Computed values

formula  symmetry  system  functional  remark  result  experiment
Tl2Ga2Se3Te  R3m  +2.4% biaxial strain in the (0001) plane  optB88-vdW  -  volume per atom 30.9 Å³ per atom  -
triclinic Ag2S3SeSnZn  P1  -  HSE06  -  computed Eg (direct) 1.523 eV  -
tetragonal BaLaSr8Zn2  I4/mmm  -  PBEsol  -  heat of formation 0.02 eV atom⁻¹  -
Na3LiB2F10  C2/m  -  PBEsol  -  conduction-band effective mass 0.66 m0  -
orthorhombic Ca2Cl2SiSr  Immm  -  rVV10  -  heat of formation -1.53 eV atom⁻¹  -
tetragonal GeHgK2Se4  I-42m  -  r2SCAN  -  conduction-band effective mass 0.45 m0  -
trigonal CCrTa  P3m1  -  r2SCAN  -  crystal density 11.51 g cm⁻³; a 3.000 Å; cell length c 4.535 Å; mean Ta-site bond distance (CN = 3) 2.164 Å  -
Pb2SnSe3  P-3m1  -  PBEsol  -  computed electronic band gap 0.00 eV  Pb2SnSe3 (alloy, Fm-3m): band gap 0.1 eV (film, doped, 2 K, infrared Landau-level magneto-spectroscopy)
monoclinic GeMg2O6Sn  C2/m  -  r2SCAN  -  ε∞ (isotropic average) 3.734; n_avg (long-wavelength limit, mean over directions) 1.932  -
tetragonal AuCo2Hf  P4/mmm  -  r2SCAN+rVV10  -  density of states within about 0.2 eV of the Fermi energy 0.298 states/eV per atom; average vF 3.540 10⁵ m/s; spin polarisation near the Fermi level -68.67 %; highest spin moment of any atom 0.755 μB  -
Ti3WRu4  P4/mmm  -  PET-OMat-S (machine-learned potential)  -  B0 228 GPa  -
hexagonal germanium monoxide  P63mc  -  DD-RSH-CAM  -  computed electronic band gap 2.61 eV  -
tetragonal CIn2O  I-42d  -  vdW-DF3-opt1  -  density of states within about 0.2 eV of the Fermi energy 0.121 states/eV per atom  -
trigonal Mn2Sb2Yb  P-3m1  -  PBEsol+SOC  not the ground state; 4f moments left out  density of states within about 0.2 eV of the Fermi energy 0.910 states/eV per atom; highest spin moment of any atom 4.049 μB; largest magnitude of the atomic orbital moment μL 0.031 μB  ordered moment 3.6 μB (trigonal CaAl2Si2-type, for Mn, neutron diffraction)
tetragonal Al2Co3Zn  P4/mmm  -  HSE12  -  density of states within about 0.2 eV of the Fermi energy 0.176 states/eV per atom; modulus of rigidity (Hill average) 136.4 GPa; Hill Young's modulus EH 331.4 GPa; elastic stiffness constant C11 352.1 GPa; elastic stiffness constant C12 116.9 GPa; elastic stiffness constant C13 120.2 GPa  -
tetragonal indium monoxide  I4/mmm  -  HSE06  -  computed electronic band gap 1.63 eV  -
trigonal diniobium carbide  P-3m1  (10-10) biaxial strain, ε∥ = +2.4%, ε⊥ = 0  r2SCAN  -  softest optical mode frequency at q = 0 (negative if unstable) 136.1 cm-1  -
tetragonal lithium aluminum telluride  I4/mcm  -  SG4  doubtful  ε∞ (isotropic average) 10.30; n_avg (long-wavelength limit, mean over directions) 3.209  -
cubic AsCs2Rb  Fm-3m  -  vdW-DF3-opt1  -  volume per atom 39.4 Å³ per atom  -
orthorhombic C2PbSi5  Amm2  -  rSCAN  -  density of states within about 0.2 eV of the Fermi energy 0.196 states/eV per atom  -
HfZrAu2  Pmmm  -  HSE06  -  softest optical mode frequency at q = 0 (negative if unstable) 67.85 cm-1  -
ZrS2  R-3m  -  HSE06+D3(BJ)  -  softest optical mode frequency at q = 0 (negative if unstable) 26.42 cm-1  -
hexagonal GaLu3N6Y2  P-6m2  -  MACE-MPA-0 (machine-learned potential)  without LO-TO splitting  ω_max(Γ) 659 cm-1  -
InGeTe2  R-3m  +1% uniaxial strain along [1-100]  PBEsol  without LO-TO splitting  ω_max(Γ) 146 cm-1  -